chromium phosphorus tetrasulfide (CrPS$_{4}$) (space group C2/m), two-dimensional crystal, thickness 1 layer | HSE | net magnetization 0.5 μ_B/atom
L12 Fe3Pt (space group Pm-3m) | GGA-PBE | volume 13 A^3/atom [measured: volume 12.97 Å³/atom (diffraction)]
InAlSe$_{3}$ (space group R32) | PET-MAD-S 1.6 (machine-learned potential) | incompressibility 74 GPa
ordered Zr$_{0.4}$Ti$_{0.6}$N (space group C2/m), neutral Zr vacancy ($\mathrm{V_{Zr}}$), calculated in a cell of 30 atoms | r²SCAN | DOS near E$_{F}$ (about ±0.4 eV) 0.305 states/eV per atom
AlB2-type yttrium diboride (space group P6/mmm), (11$\bar{2}$0) surface, 11.5 Å thick film | optB88-vdW | DOS near E$_{F}$ (about ±0.2 eV) 0.389 states/eV per atom
In3GaTe2Se2 (space group Cm), sheet, 2 layers | PBE+D3(BJ) (remark: doubtful) | conduction band minimum below the vacuum level 4.5 eV
SnSi2CGe2 (space group Cm) | LDA (remark: doubtful: it includes the strain energy of another functional's geometry) | ΔH$_{f}$ 0.3 eV/atom
WSSe, As at the S position ($\mathrm{As_{S}}$) in a sheet, 1 out of 12 | GGA-PBE (remark: doubtful) | WF 5.1 eV